Computed values

tetragonal MgZn$_2$WN$_4$ (magnesium zinc tungsten nitride) [I-42m] by MS-B86bl → calculated electronic band gap 2.4 eV
orthorhombic intermetallic Zr$_2$Ti$_2$Au [Cmmm] by SOGGA → calculated electronic band gap 0.0 eV
tetragonal intermetallic Sc$_2$AuAl [P4/mmm], same cell size and shape as Sc$_2$AuIn by GGA-PBEsol → calculated electronic band gap 0.0 eV
RuGeO4 [Cmmm] by WC → calculated electronic band gap 0.0 eV
trigonal Pt$_2$Ge$_3$ (platinum germanide) [P-3m1] by GGA-PBEsol → calculated electronic band gap 0.0 eV
chalcopyrite magnesium silicon arsenide, strained +0.75% in shear between [100] and [001] by GW (G0W0 from r2SCAN) → calculated electronic band gap 1.9 eV [expt.: unstrained MgSiAs2 (I-42d): optical gap = 1.83 eV (at an unstated temperature)]
orthorhombic MgCu$_2$SiS$_4$ [Pmn2$_1$], (001) in-plane biaxial strain of +1% by r2SCAN0 → calculated electronic band gap 4.0 eV [expt.: unstrained MgCu2SiS4 (orthorhombic, Pmn21): band gap = 3.2 eV]
monoclinic Ag$_2$CdSiSTe$_3$ [Cm], Cm configuration, 50% heteroatomic pairs by r²SCAN → calculated electronic band gap 1.0 eV
Au (gold), (111) in-plane biaxial strain of -0.75% by AM05 → calculated electronic band gap 0.0 eV [expt.: unstrained Au (Fm-3m): band gap = 0 eV (a metal, no gap)]
orthorhombic Mg$_2$Ge$_3$ (magnesium germanide) [Pnnm] by HSEsol → calculated electronic band gap 0.0 eV
monoclinic Fe$_9$Ge (iron germanide) [C2/m] by r²SCAN → calculated electronic band gap 0.0 eV
tetragonal Ag$_2$ZnGeTe$_4$ [I-42m] by HSE (remark: doubtful) → calculated electronic band gap 0.3 eV
monoclinic NbOBrI$_2$ [C2/m], under 2 GPa pressure by HSE06+D3 → calculated electronic band gap 1.5 eV
monoclinic In$_2$Al$_5$GaTe$_4$S$_4$ [Cm] by PBEsol+D3(BJ) → calculated electronic band gap 0.0 eV
cubic Laves phase uranium dialuminide, +2% axial strain in the [001] direction by HSE → calculated electronic band gap 0.0 eV [expt.: unstrained UAl2 (Fd-3m): band gap = 0 eV (a metal, no gap)]
TiTe [Cmcm] by HSE → calculated electronic band gap 0.0 eV
tetragonal MnGaGe (manganese gallium germanide) [P4/nmm] by r²SCAN → calculated electronic band gap 0.0 eV
tetragonal Na$_2$TlCl$_5$ (sodium thallium chloride) [I4mm] by r²SCAN → calculated electronic band gap 2.7 eV
tetragonal intermetallic Hf$_2$CoRh [P4/mmm] by GGA-PBEsol → calculated electronic band gap 0.0 eV
tetragonal intermetallic ZrAu$_5$Ag$_2$ [I4/mmm] by LDA (VWN) → calculated electronic band gap 0.0 eV
rhombohedral intermetallic Ti$_2$Ag$_5$ [R-3m] by LAK → calculated electronic band gap 0.0 eV
tetragonal TaV$_2$Nb$_2$Si$_{10}$ (tantalum vanadium niobium silicide) [I4/mmm], under 2.5 GPa pressure by GGA-PBEsol → calculated electronic band gap 0.0 eV
MnP-type IrSi [Pnma], +4.5% uniaxial strain along [010] by N12-SX → calculated electronic band gap 0.0 eV
cubic trivanadium silicide, +1% axial strain in the [110] direction by HSE → calculated electronic band gap 0.0 eV [expt.: unstrained V3Si (Pm-3n): band gap = 0 eV (a metal, no gap)]